| Compound | Space group | System | Functional | Remark | Result | experiment |
|---|---|---|---|---|---|---|
| GeH | P-3m1 | - | r2SCAN+rVV10 | - | crystallographic density D_x 3.600 g/cc; mean NN distance 1.535 Å; cell length a 4.011 Å; cell parameter along the c axis 4.876 Å; average first-shell bond length around the Ge site 1.535 Å | - |
| Ti6N | Cmmm | - | r2SCAN meta-GGA | - | average DOS within approximately ±0.2 eV of the Fermi level 0.674 states/eV per atom | - |
| orthorhombic NiGe | Pnma | - | r2SCAN meta-GGA | - | V/N 13.3 Å³/atom | volume 13.40 Å³/atom (diffraction) |
| LiIrS2 | P-3m1 | - | r2SCAN meta-GGA | - | V/N 15.9 Å³/atom | - |
| lanthanum arsenate (LaAsO4) | I4_1/amd | - | HSE06 hybrid DFT | - | crystallographic density D_x 5.144 g/cc; mean NN distance 1.816 Å; cell length a 7.403 Å; cell parameter along the c axis 6.547 Å; average As-site bond length (4 nearest neighbors) 1.687 Å | - |
| Ba4LaNd3N4 | I4mm | - | HSE06 hybrid DFT | doubtful: it includes the strain energy of another functional's geometry | energy of mixing ΔE_mix (reference states: BaLaN and BaNdN, both in space group P4/nmm) -154.8 meV per atom | - |
| Sr4Ta2O9 | P6_3/m | - | MACE-MPA-0 (machine-learned potential) | - | enthalpy of formation -3.17 eV per atom | - |
| ZrW2S5Se | Cm | - | optPBE-vdW | - | V/N 21.1 Å³/atom | - |
| Ge9C | R3m | uniaxially strained by -0.8% along [0001] | DFT (PBEsol) | - | average DOS within approximately ±0.2 eV of the Fermi level 0.079 states/eV per atom; E(ε) − E(0) 0.675 meV per atom; longitudinal stress in uniaxial tension (+) or compression (−) -1.305 GPa | - |
| Ti3RhAl3Sn2 | P-62m | - | r2SCAN meta-GGA | - | enthalpy of formation -0.41 eV per atom | - |
| BaMgS2 | Cmcm | - | HSE06 hybrid DFT | - | computed E_g (direct) 3.430 eV | - |
| Ge7Si | Cm | - | GFN1-xTB (tight binding) | without LO-TO splitting | top zone-centre optical mode 310 cm^-1 | - |